According to HSE06+D3(BJ), a 2D slab of alpha-triniobium octabromide (1-layer slab) has a computed band gap of 0.00 eV. Measurements on bulk Nb3Br8 (layer-dimerized low-temperature phase, R-3m) find an optical gap of 0.37 eV (single crystal, FTIR transmission spectroscopy).
At the OFR2 level, Sn3Pd2Mg8 (Cmmm, #65) shows a computed band gap of 0.00 eV.
At the HISS+SOC level, a 2D slab of silicon monotelluride (Cmc21, #36) (2-layer slab) shows a computed band gap of 1.35 eV. Experimentally, bulk SiTe (amorphous) has an optical gap of 1.24 eV (mobility edge to mobility edge transition, pump-probe reflectivity).
According to r2SCAN, a (110)-cut slab of InCuRhZr (about 9 Å thick, with silver in place of the outermost copper) has a computed band gap of 0.00 eV.
At the HSE06 level, the (100) facet of Cu2NiSi (I-4m2, #119) (9.0 Å thick) shows a computed band gap of 0.00 eV.
According to r2SCAN, the (100) facet of SnIn2Au6 (C2/m, #12) (6.5 Å thick) has a computed band gap of 0.00 eV.
According to HSE06, the (010) facet of VNbO5 (P21/m, #11) (5.5 Å thick) has a computed band gap of 3.88 eV.
At the TM level, the (110) facet of Al3Ni2Rh (P4/mmm, #123) (12.3 Å thick) shows a computed band gap of 0.00 eV.